Computed values

| compound | symmetry | case | functional | result | experimental value |
|---|---|---|---|---|---|
| Ba-Ag-Bi compound BaAgBi | P63/mmc | - | HSE06 hybrid DFT | crystal density 7.48 g/cm³; decomposition energy ΔE_d (compound minus competing phases) -108 meV atom⁻¹ | - |
| Sr5Sn2As6 | Pbam | - | r2SCAN meta-GGA | E_form -1.08 eV/atom | - |
| BaCu2CdC6N6 | P1 | - | r2SCAN meta-GGA | cell volume per atom 19.9 Å³/atom | - |
| strontium chromium oxide SrCrO2 | Cmcm | - | r2SCAN+U | E_form -2.40 eV/atom | - |
| Ca-Mg-Al compound CaMgAl | Cmcm | - | r2SCAN meta-GGA | cell volume per atom 24.3 Å³/atom | - |
| BiTeF | R-3m | - | HSE06 hybrid DFT | theoretical minimum direct energy gap 1.76 eV | - |
| osmium beryllium silicide Os4Be2Si3 | Amm2 | - | r2SCAN meta-GGA | cell volume per atom 11.9 Å³/atom | - |
| tantalum sulfide TaS2 | P63/mmc | spin polarization neglected | GGA-PBE | cell volume per atom 22.6 Å³/atom | TaS2 (P63/mmc): volume 19.18 Å³/atom (diffraction) |
| YMnAs2 | P21/m | - | r2SCAN meta-GGA | theoretical band gap 0.00 eV | - |
| SbBr4Cl | P-1 | - | r2SCAN+D4 | E_form -0.51 eV/atom | - |
| Nb7Li7O8S6 | P3 | start: r²SCAN | GW (G₀W₀@r2SCAN) | theoretical band gap 1.64 eV | - |
| Fe4TeSe5 | P1 | - | r2SCAN meta-GGA | net magnetic moment μ 0.00 μB per atom | - |
| YPaBr8 | I-4 | - | DD-RSH-CAM with spin-orbit coupling | theoretical band gap 3.01 eV | - |
| Sr4N2Te | R-3m | - | r2SCAN+rVV10 | cell volume per atom 28.0 Å³/atom | - |
| MnK4SCl4 | P3m1 | - | r2SCAN+rVV10 | E_form -2.00 eV/atom | - |
| lithium gold iodide LiAuI4 | P21/c | - | rev-vdW-DF2 | E_form -0.45 eV/atom | - |
| Gd6FeBi2 | P-62m | - | r2SCAN+rVV10 | crystal density 9.15 g/cm³; decomposition energy ΔE_d (compound minus competing phases) -12 meV atom⁻¹; cohesive energy per atom 4.54 eV/atom; density of states at the Fermi level 0.63 per eV per atom | - |
| AgSr2CuO4 | P4/mmm | - | r2SCAN meta-GGA | modulus of rigidity (G) 59 GPa; elastic modulus 151 GPa | - |
| CaMnCuGe2 | I-4m2 | - | GGA-PBE | net magnetic moment μ 0.00 μB per atom | - |
| TlCs2AsCl6 | Fm-3m | - | DD-r2SCANH with spin-orbit coupling | theoretical band gap 1.92 eV | - |
| gadolinium rhenium silicide GdRe2Si2 | I4/mmm | - | r2SCAN meta-GGA | crystal density 11.31 g/cm³; cohesive energy per atom 6.17 eV/atom; density of states at the Fermi level 0.70 per eV per atom | - |
| Ni6Se5F | Cmm2 | - | r2SCAN+rVV10 | net magnetic moment μ 0.00 μB per atom | - |
| cesium silver mercury telluride CsAgHgTe2 | Pnma | spin polarization neglected | r2SCAN+rVV10 | incompressibility 35 GPa | - |
| Ga3Al2As5 | C2 | - | HSE06 hybrid DFT | theoretical minimum direct energy gap 1.97 eV | Al0.40Ga0.60As (alloy, F-43m): band gap 1.92 eV (film, 296 K, band-edge photoluminescence peak energy, composition by AES) |
| TaO2Br | Cmcm | - | r2SCAN+rVV10 | cell volume per atom 17.1 Å³/atom | - |
| stillwellite-type SrBPO5 | - | - | r2SCAN meta-GGA | crystal density 3.75 g/cm³; decomposition energy ΔE_d (compound minus competing phases) -25 meV atom⁻¹; cohesive energy per atom 6.10 eV/atom | density 3.699 g/cm³ (trigonal, X-ray density) |
| Hf-Zr-Ni compound HfZrNi | Pnma | - | r2SCAN meta-GGA | modulus of rigidity (G) 34 GPa; elastic modulus 95 GPa | - |
| CsOH·4H2O | P1 | - | r2SCAN meta-GGA | crystal density 2.50 g/cm³; decomposition energy ΔE_d (compound minus competing phases) 35 meV atom⁻¹; cohesive energy per atom 3.52 eV/atom | - |
| Nd-Pd-Ag compound NdPd2Ag5 | I4/mmm | - | r2SCAN meta-GGA | crystal density 10.25 g/cm³; decomposition energy ΔE_d (compound minus competing phases) 4 meV atom⁻¹; density of states at the Fermi level 0.20 per eV per atom | - |
| CdHgP2S6 | P-31c | - | HSE06 hybrid DFT | theoretical minimum direct energy gap 2.64 eV | - |
| magnesium tin selenide Mg2SnSe4 | I-4 | - | r2SCAN+rVV10 | net magnetic moment μ 0.00 μB per atom | - |
| Hf5Te4 | I4/m | - | r2SCAN meta-GGA | E_form -0.72 eV/atom | - |